Calculated properties

Formula, Symmetry, System, Theory, Remark, Cell volume per atom [A^3/atom], experimental value
Ta₂TiMo₅ intermetallic, I4/mmm, -, DFT-r2SCAN, -, 16.1, -
NbSTe, Cm, at 3 GPa, r²SCAN+rVV10, -, 22.3, -
Ga2SiSe, Pmm2, -, DFT-r2SCAN, -, 23.1, -
A15 V₃Ni, -, -, MACE-MPA-0 (machine-learned potential), -, 12.6, -
Nb₂TiTa₂C₅ (niobium titanium tantalum carbide), R3m, at 2 GPa, DFT-r2SCAN, -, 10.9, -
BiN₂F₅, Immm, -, rev-vdW-DF2, -, 17.9, -
InGaPAs, Pm, -, DFT-PBEsol, -, 24.0, -
ordered Hf₀.₇₅Zr₀.₂₅O₂, I4̄2m, +2% biaxial strain in the (001) plane, DFT-r2SCAN, -, 11.5, -
Cu2GaAlO4, P-3m1, -, optB88-vdW, -, 10.7, -
Zr₂Ni₃Si₄ (zirconium nickel silicide), P3̄m1, -, DFT-PBEsol, -, 15.2, -
Zn₂SnSiO₆, R3, -, DFT-PBEsol, -, 9.8, -
Mn2Fe3Ni2, I4mm, -1% biaxial strain in the (110) plane, DFT-PBEsol, doubtful, 10.3, -
CaTiIrAl intermetallic, P4/nmm, -0.5% biaxial strain in the (110) plane, DFT-PBEsol, -, 16.9, -
BaHfN₂O₈, P3̄m1, -, DFT-PBEsol, -, 13.2, -
Cd4ZnS5, I-4m2, -, PET-MAD-S 1.6 (machine-learned potential), -, 24.1, -
MnAgGa₂Te₄ (manganese silver gallium telluride), I4̄2m, -, PET-OMat-S (machine-learned potential), -, 31.8, -
pseudowollastonite-type SrSiO₃, -, +2.4% uniaxial strain along [010], rigid-ion Morse (force field), -, 15.5, "unstrained SrSiO3 (C2/c): volume 14.87 Å³/atom (293 K, diffraction)"
SnO₂ (tin oxide), C2/m, -, MACE-MPA-0 (machine-learned potential), -, 13.3, SnO2 (P42/mnm): volume 11.97 Å³/atom (diffraction)
SrPdSb (strontium palladium antimonide), P6₃/mmc, -, PET-OMat-S (machine-learned potential), -, 27.9, -
CuBa₂Fe₂N₃ (copper barium iron nitride), C2/c, -, MACE-MPA-0 (machine-learned potential), -, 17.1, -
VB (vanadium boride), I4₁/amd, at 10 GPa, DFT-r2SCAN, -, 8.7, "VB (Cmcm) at ambient pressure: volume 9.16 Å³/atom (295 K, diffraction)"
CsHgGaF₆ (cesium mercury gallium fluoride), P312, -, DFT-PBEsol, -, 19.7, -
Be₂HgZn₂Te₅ (beryllium mercury zinc telluride), I4̄m2, -, DFT-PBEsol, -, 26.7, -
NiO (nickel oxide), Pm3̄m, -, SevenNet-0 (machine-learned potential), not the ground state, 8.6, NiO (Fm-3m): volume 9.08 Å³/atom (diffraction)
PdSe₆Br₂, P1̄, -, vdW-DF2, -, 30.7, -
BeCu₂SnTe₄ (beryllium copper tin telluride), I4̄, -, PET-MAD-S 1.6 (machine-learned potential), -, 27.1, -
K₅PdAgO₂ (potassium palladium silver oxide), P4/mmm, -, DFT-PBEsol, -, 28.5, -
AgTaO₃ (silver tantalum oxide), C2/m, -, DFT-PBEsol, -, 13.0, AgTaO3 (R3c): volume 12.10 Å³/atom (diffraction)
Hf4Mo, R-3m, -, DFT-r2SCAN, -, 20.6, -
Ti2CoAu, P4/mmm, -, DFT-PBEsol, doubtful: it relaxed to a cell whose proportions differ from the given one's by over 8%, 14.5, -
PbTi2HfO6, Fm-3m, at 8 GPa, DFT-r2SCAN, -, 11.3, -
CO₂ phase I, -, -, r²SCAN+D3(BJ), -, 13.8, "volume 14.82 Å³/atom (150 K, diffraction)"